Simulation summary

compound, symmetry, case, method, remark, magnetization M [Bohr magnetons per atom], measured
TiPSe3, -, nanosheet, DFT (LDA), doubtful, 0.16, -
orthorhombic Fe2CoPt2Cu3, Pmm2, -, DFT-PBEsol, -, 1.07, -
cubic Co2PdGe, Fm-3m, on the lattice of Co2NiGe, DFT-r2SCAN, -, 0.69, -
rhombohedral CoPd, R-3m, -, DFT-r2SCAN, -, 1.14, "CoPd (alloy, Fm-3m): saturation moment per atom 1.165 μB (magnetic induction)"
monoclinic H4MnO2Cl2, C2/m, -, DFT-PBE, -, 0.56, -
rutile NiF2, P42/mnm, "+2.4% biaxial strain in the (001) plane, other dimensions held", DFT-PBEsol, -, 0.00, -
VSnO4, Cmmm, -, AM05, -, 0.17, -
orthorhombic RuNbO4, Cmmm, at 10 GPa, BLYP, -, 0.00, -
monoclinic H4MnO2BrCl, Cm, -, MS2, -, 0.56, -
FePtPd6, P4/mmm, on the lattice of FePtNi6, DFT (LDA), -, 0.46, -
rhombohedral FePt, R-3m, spins ferromagnetic, DFT-r2SCAN, -, 1.68, "FePt (L1_0, P4/mmm): saturation moment per atom 1.7 μB (approximate value, magnetometry)"
Mn2S2Se, -, "nanosheet, on the lattice of Ti2S2Se", DFT-PBE, doubtful, 1.60, -
hexagonal MoVS4, P-6m2, +2% uniaxial strain along [1-100], DFT-PBEsol, -, 0.09, -
tavorite-type VPO4F, -, -, DFT-r2SCAN, -, 0.14, -
orthorhombic Fe5Ni, Cmmm, +1.5% biaxial strain in the (001) plane, DFT-PBE, -, 2.31, -
tetragonal Sr2RuNbO6, I4/m, "+2.25% biaxial strain in the (001) plane, other dimensions held", DFT-PBE, -, 0.10, -
Gd2SbO2, I4/mmm, -, DFT-PBEsol, -, 2.79, -
orthorhombic Na4Cr4PAs3, Pmm2, +2.4% uniaxial strain along [001], SCAN, -, 0.92, -
tetragonal CuSn3O4, P4mm, at 3 GPa, DFT-PBE, -, 0.10, -
trigonal Tl4VSnF12, P-3m1, -, DFT-PBE, -, 0.06, -
rhombohedral La2ScFeO6, R-3, at 20 GPa, DFT-PBEsol, -, 0.10, -
rhombohedral SrTi2B2O7, R32, "+3% uniaxial strain along [11-20], other dimensions held", DFT-PBEsol, -, 0.17, -
orthorhombic FeCoPtNi, Pmm2, "+1.6% uniaxial strain along [010], other dimensions held", DFT-PBE, -, 1.38, "unstrained Fe0.25Co0.25Ni0.25Pt0.25 (alloy, Fm-3m): saturation moment per atom 1.464 μB (magnetization isotherm at 50 K)"
Fe6ZnSi, P2/m, -, DFT-PBE, -, 1.66, -